PbSnSSe in R3m, (11-20) surface, 4.2 Å film by DFT-LDA (remark: doubtful: the cells may differ in a second way, such as a distortion that only some of them made, so their differences needn't come from the stated change) => EA 3.49 eV
tetragonal Cu1 Ga2 Te4 in P-42m, no. 111 by MACE-MPA-0 (machine-learned potential) => cell volume per atom 30.4 Å³/atom
anatase titanium dioxide in I41/amd, no. 141, Ru_Ti, 1/10 substitution by PET-OMat-S (machine-learned potential) => substitutional energy 7.23 eV
orthorhombic Fe3 O3 Se2 Sr2 in Pbam, no. 55, Sb_Se, 1/8 substitution by r2SCAN+rVV10 (remark: doubtful: it includes the strain energy of another functional's geometry) => substitutional energy 2.23 eV
triclinic Cr3 K1 O8 in P-1, no. 2, neutral V_Cr (4-fold site), cell size N_atoms = 36 by r2SCAN+rVV10 => cell spin magnetic moment 5 μB, maximum spin magnetic moment on a single atom 2.369 μB
monoclinic As1 Ga4 P2 Sb1 in Pm, no. 6, neutral Ga_P (site 1 of 2), 32-atom supercell, referenced to the pure elements by r2SCAN+D4 (remark: doubtful: it includes the strain energy of another functional's geometry) => E_f 1.88 eV
rhombohedral Fe1 Hf2 Mn3 in R-3m, no. 166, Mg_Mn, 1/12 substitution by r2SCAN meta-GGA (remark: doubtful) => substitutional energy 0.46 eV
chalcopyrite AgAlSe2 in I-42d, Ge substituting for Se, 1 in 16 by HSE06 hybrid DFT => calculated largest Eg near the Fermi energy 1.116 eV, calculated gap between the highest occupied and lowest unoccupied levels 1.116 eV [experiment: undoped AgAlSe2 (I-42d): band gap = 2.5 eV]